| crystal | symmetry | system | functional | remark | V/N [Å^3/atom] | measured |
|---|---|---|---|---|---|---|
| thortveitite-type indium germanate | - | +0.8% [100] uniaxial strain | PET-OMat-S (machine-learned potential) | - | 13.5 | unstrained In2Ge2O7 (C2/m): volume 12.73 Å³/atom (300 K, diffraction) |
| Si2N2O | Cmc21 | -1% uniaxial strain along [001] | PBE | - | 12.1 | unstrained Si2N2O (Cmc21): volume 11.81 Å³/atom (diffraction) |
| TaZr2C3 | P-3m1 | - | MACE-MPA-0 (machine-learned potential) | - | 12.4 | - |
| InAlPSb | R3m | -2% biaxial strain in the (0001) plane | CHGNet 0.3.0 (machine-learned potential) | doubtful: it relaxed to a cell whose proportions differ from the given one's by over 8% | 26.1 | - |
| ordered Si0.125Ge0.875 | Cm | - | GFN1-xTB (tight binding) | - | 24.0 | - |
| ordered In0.5Ga0.5Te | R3m | - | PBE+D3(BJ) | - | 32.3 | - |
| ordered Ta0.5Nb0.5Co2 | F-43m | +2% [001] uniaxial strain | PBE | - | 12.7 | - |
| FeRuBi2O6 | C2/m | 3 GPa | r2SCAN | - | 12.4 | - |
| C54 titanium disilicide | - | -0.75% [100] uniaxial strain | PBE | - | 14.1 | unstrained TiSi2 (Fddd): volume 14.14 Å³/atom (diffraction) |
| 4H-SiC | P63mc | -4.5% biaxial strain in the (0001) plane | LDA | - | 9.3 | unstrained SiC (R3m): volume 10.35 Å³/atom (diffraction) |
| Ni3Fe2Mn | C2/m | -3% [100] uniaxial strain | MEAM (force field) | - | 11.4 | - |
| SrCo2 | Fd-3m | - | PBEsol | - | 16.4 | - |
| ordered CdS0.25Se0.25Te0.5 | Pm | 1.5 GPa | PBE | - | 30.7 | - |
| LaScInBiO6 | Pm | - | PBEsol | - | 14.6 | - |
| thiospinel copper cobalt sulfide | - | +0.8% (001) biaxial strain | PBE | - | 15.3 | unstrained CuCo2S4 (Fd-3m): volume 15.14 Å³/atom (diffraction) |
| TaSnSe2Te2 | Cm | - | PBE+D3(BJ) | - | 25.6 | - |
| ordered Sn0.5Ge0.5S | Pmn21 | - | rev-vdW-DF2 | - | 22.7 | - |
| FeSi-type ruthenium monosilicide | - | -1.5% (001) biaxial strain | r2SCAN | - | 12.8 | - |
| Cd6PAs3 | R-3m | - | PET-OMAD-S (machine-learned potential) | - | 24.9 | - |
| Sn4Cu3Au | C2 | -0.5% (001) biaxial strain | LDA | - | 18.7 | - |
| Mn13Sm2Dy2C4 | Cmmm | - | PBE | - | 14.4 | - |
| Au3SnSb | P2/m | - | LDA | - | 22.2 | - |
| zinc-blende CdS | F-43m | - | PBE+D3(BJ) | - | 25.6 | volume 24.81 Å³/atom (diffraction) |
| WMo3S8 | Cm | -1% uniaxial strain along [010] | vdW-DF-cx | - | 17.4 | - |